Computed values

| crystal | symmetry | system | functional | remark | result | experiment |
|---|---|---|---|---|---|---|
| NbMoS$_{4}$ | R3m | +1.6% uniaxial strain along [1-100], other dimensions held | GFN1-xTB (tight binding) | - | N(E) within ~0.2 eV of E$_{F}$ 0.759 states/eV per atom; strain energy per atom 1.865 meV atom⁻¹; applied uniaxial stress (σ > 0 for tension) 2.022 GPa | - |
| ScBP2 | P-3m1 | - | r2SCAN+SOC | - | N(E) within ~0.2 eV of E$_{F}$ 0.239 states/eV per atom | - |
| Ge2ZrTiO6 | Pmm2 | - | PBEsol | - | formation energy from the elements -2.27 eV per atom | - |
| HfSnTe4 (hafnium tin telluride) | P-3m1 | - | r2SCAN+rVV10 | - | bulk modulus K 26 GPa | - |
| Zn$_{3}$Sb$_{2}$ | Pn-3m | - | PBE | doubtful | N(E) within ~0.2 eV of E$_{F}$ 0.254 states/eV per atom | - |
| β-Sc | - | - | WC | - | computed energy gap 0.00 eV | Sc (P63/mmc): band gap = 0 eV (a metal, no gap) |
| MoVS$_{4}$ | - | sheet, on the lattice of HfVS4 | PBEsol | - | net magnetic moment μ 0.08 μB/atom | - |
| Zn$_{2}$SSe | P3m1 | +1% uniaxial strain along [0001], other dimensions held | HSE06@PBE | - | computed energy gap 2.42 eV | - |
| PtFe$_{4}$ | I4/mmm | - | PBE | - | N(E) within ~0.2 eV of E$_{F}$ 1.037 states/eV per atom; spin polarization P close to the Fermi level -48.85 %; largest on-site spin moment 2.744 μ_B | - |
| SnGe$_{3}$Si$_{2}$P$_{8}$ | Pm | - | MACE-MPA-0 (machine-learned potential) | - | average volume per atom 22.0 Å³ per atom | - |
| TiTa6 | R-3 | - | PET-OMat-S (machine-learned potential) | - | bulk modulus K 176 GPa | - |
| TiNbC$_{2}$ | P4/mmm | at 4.5 GPa | PBE | - | N(E) within ~0.2 eV of E$_{F}$ 0.320 states/eV per atom; mean carrier speed at the Fermi energy 6.270 10⁵ m/s | - |
| Nb$_{2}$W$_{2}$Se$_{7}$Te | Cm | -3% biaxial strain in the (100) plane | PBE+D3(BJ) | - | average volume per atom 20.0 Å³ per atom | - |
| SnSeTe | - | sheet | PBEsol | doubtful: it includes the strain energy of another functional's geometry | formation energy from the elements 0.04 eV per atom | - |
| perovskite SrVO$_{3}$ | - | +2.4% biaxial strain in the (110) plane | PBEsol | - | average volume per atom 11.5 Å³ per atom | unstrained SrVO3 (Pm-3m): volume = 11.33 Å³/atom (diffraction) |
| hexagonal LaCl3 | P63/m | +2.4% biaxial strain in the (0001) plane | revPBE+D3(BJ) | - | strain energy per atom 3.741 meV atom⁻¹; mean in-plane stress (negative in compression) 0.934 GPa | - |
| HfZrSi$_{2}$O$_{8}$ | I-4m2 | -2.4% uniaxial strain along [100], other dimensions held | PBEsol | - | direction-averaged hole mass m$_{h}$ (harmonic mean) 2.117 m₀; strain energy per atom 9.282 meV atom⁻¹; applied uniaxial stress (σ > 0 for tension) -11.29 GPa | - |
| Pb$_{3}$CdSeTe$_{3}$ | Pmmm | -1.2% uniaxial strain along [010] | PBEsol | without LO-TO splitting | highest optical phonon frequency at Γ 125 cm-1 | - |
| V$_{4}$ZnC$_{3}$ | P6$_{3}$/mmc | - | PBE | - | density ρ 5.989 g/cm³; nearest-neighbor distance averaged over all atoms 2.124 Å; lattice constant a 2.929 Å; lattice parameter c 22.77 Å; ⟨d$_{NN}$⟩ (Zn site, 12-fold coordination) 2.842 Å | - |
| Ga$_{2}$CO | P-6m2 | - | LDA | - | N(E) within ~0.2 eV of E$_{F}$ 0.087 states/eV per atom | - |
| LiZn$_{3}$B | P6/mmm | at 9 GPa | PBEsol | doubtful | N(E) within ~0.2 eV of E$_{F}$ 0.228 states/eV per atom | - |
| cubic ReO3 | Pm-3m | - | r2SCAN | doubtful | N(E) within ~0.2 eV of E$_{F}$ 0.217 states/eV per atom | - |
| GaAlO$_{3}$ | P1 | on the lattice of InAlO3 | mBJ | - | computed direct band gap 3.558 eV | GaAlO3 (alloy, R-3c): band gap = 6.45 eV (film, XPS energy-loss onset) |
| MoReS$_{4}$ | - | sheet, +1.2% biaxial strain in its plane | PBE | - | WF 4.47 eV | - |